{"formula": "Na2TiTe3O12", "sg": "R-3", "xc": "a learned potential, on a structure that the potential relaxed and DFT didn't", "volume after relaxation with a machine-learning interatomic potential instead of DFT [Å3/atom]": 11.32, "energy of formation ΔE_f from a machine-learned interatomic potential at the geometry optimized with that potential rather than DFT [eV per atom]": -1.580, "machine-learned force field energy above the hull of competing phases (MLFF-optimised geometry, not optimised by DFT) [meV per atom]": 68}
{"formula": "Co2ReVSi2", "sg": "Imm2", "xc": "DFT (r2SCAN)", "compression modulus [GPa]": 287}
{"formula": "TiCrGe", "sg": "P-62m", "case": "no spin", "xc": "DFT (PBE)", "heat of formation [eV per atom]": -0.35}
{"formula": "K5As2O4(N3)3", "sg": "P1", "xc": "hybrid DFT (HSE06)", "computed E_g [eV]": 5.04}
{"formula": "Au3La3Sb4", "sg": "I-43d", "observed": "smallest direct gap 0.7 eV (polycrystal, optical reflectivity)", "xc": "hybrid DFT (HSE06)", "computed minimum vertical gap between the valence and conduction bands [eV]": 1.02}
{"formula": "AgTlOF2", "sg": "Pnma", "xc": "DFT (PBE)", "magnetic moment [Bohr magnetons per atom]": 0.00}
{"formula": "PdYSb", "sg": "P63mc", "xc": "DFT (r2SCAN)", "shear modulus of elasticity [GPa]": 44, "Young's modulus (Y) [GPa]": 115}
{"formula": "SnRbBr3", "sg": "R3c", "xc": "a fit to the RPA's screening (on r2SCAN's bands)", "reciprocal screening length [Å⁻¹]": 1.10}
{"formula": "VMn5O8", "sg": "F-43m", "xc": "DFT (r2SCAN)", "maximum local moment m_max [Bohr magnetons]": 3.79, "magnetization [T]": 1.06, "spin polarization ratio at the Fermi energy (absolute value) [%]": 100, "energetic preference for ferromagnetism over the lowest-lying alternative ordering [meV per magnetic atom]": -30}
{"formula": "ScCsSe2", "sg": "R-3m", "xc": "r2SCAN+rVV10", "magnetic moment [Bohr magnetons per atom]": 0.00}
{"formula": "NpBa2LiO6", "sg": "Fm-3m", "xc": "DD-r2SCANH with spin-orbit coupling", "offset of the lowest direct gap above the band gap computed with DD-r²SCANH [eV]": 0.00}
{"formula": "Ir2Na2Cs4O9", "sg": "Fmmm", "xc": "DFT (r2SCAN)", "maximum local moment m_max [Bohr magnetons]": 0.85, "magnetization [T]": 0.03, "spin polarization ratio at the Fermi energy (absolute value) [%]": 0.0, "energetic preference for ferromagnetism over the lowest-lying alternative ordering [meV per magnetic atom]": -6}
{"formula": "Hg3K", "sg": "Pm-3n", "xc": "DFT (r2SCAN)", "magnetic moment [Bohr magnetons per atom]": 0.00}
{"formula": "BaSrO2", "sg": "P-6m2", "xc": "DFT (r2SCAN)", "D_calc [g/cm³]": 5.71, "decomposition energy ΔE_d (compound minus competing phases) [meV per atom]": 73, "cohesive energy [eV per atom]": 5.16}
{"formula": "T′-La2PdO4", "sg": "I4/mmm", "xc": "r2SCAN+rVV10", "computed E_g [eV]": 0.00}
{"formula": "TlIO3", "sg": "Pnma", "xc": "r2SCAN+rVV10", "mean atomic volume [Å3/atom]": 17.9}